Simulation summary

Within r2SCAN+rVV10, trigonal Bi₂Rb₂Se₆Zr (space group P3̄1m, No. 162) is found to have a formation energy per atom of -1.09 eV/atom. tetragonal Ga₂GdPt₂ (space group P4/nmm, No. 129) was studied in r2SCAN, where its volume equals 18.4 Å³ per atom. defect chalcopyrite manganese gallium selenide was studied in r2SCAN+rVV10, where its maximum magnetic moment on an individual atom equals 4.27 μB, its magnetic polarization J equals 0.00 T and its energy gain of the FM state over the most stable alternative spin configuration equals -9 meV per magnetic atom. When it is measured, the ordered moment is 4.8 μB (for Mn, neutron powder diffraction at 4.2 and 3 K). Within rev-vdW-DF2, rhombohedral copper(I) telluride (Cu₂Te) (space group R3̄m, No. 166) is found to have a total magnetic moment per atom of 0.00 μB per atom. Within r2SCAN, rhombohedral Al₄MnRh₂ (space group R3̄m, No. 166) is found to have a volume of 14.8 Å³ per atom. tetragonal As₂Ni₂Th (space group P4/nmm, No. 129) was studied in the learned potential PET-OMATPES, at its own relaxed structure and not DFT's, where its volume after relaxation with a machine learning potential equals 16.61 Å³ per atom, its MLFF-predicted E_form after MLFF relaxation equals -0.891 eV/atom and its ΔE_MLIP vs. competing phases (all phases MLIP-relaxed) equals 13 meV per atom. Within r2SCAN, monoclinic BiLi₁₁O₈ (space group C2/m, No. 12) is found to have a total magnetic moment per atom of 0.00 μB per atom. Na3As-type sodium phosphide (start: r²SCAN) was studied in GW (G0W0@r2SCAN), where its theoretical band-gap energy equals 1.57 eV. tetragonal FeLiSe₂ (space group I4̄2d, No. 122) was studied in r2SCAN linear response, Monte Carlo, where its Néel temperature from linear-response theory equals 849 K. As2Se2S (space group Cmc21) was studied in HSE06+D3, where its total magnetic moment per atom equals 0.00 μB per atom. rhombohedral Ag₂AlF₆Na (space group R3̄, No. 148) was studied in DD-r2SCANH with spin-orbit coupling, where its energy by which the lowest direct gap exceeds the band gap with the DD-r2SCANH functional equals 0.18 eV. Within HSE06, tetragonal H₄K₂Pt (space group P4₂/mnm, No. 136) is found to have a theoretical minimum direct energy gap of 4.45 eV. Within HSEsol, monoclinic BaSe₄Y₂ (space group P2/m, No. 10) is found to have a total magnetic moment per atom of 0.00 μB per atom. Within r2SCAN, orthorhombic B₆ReU₂ (space group Pbam, No. 55) is found to have a density of 12.48 g/cm^3, an energy relative to competing phases of -20 meV per atom, a cohesive energy of 6.78 eV/atom and a total DOS at the Fermi energy of 0.45 per eV per atom. Within HSE06, monoclinic vanadium dioxyfluoride (VO₂F) (space group P2₁/c, No. 14) is found to have a theoretical minimum direct energy gap of 3.07 eV. LaAlH6 (space group R-3m) was studied in r2SCAN, where its formation energy per atom equals -0.33 eV/atom.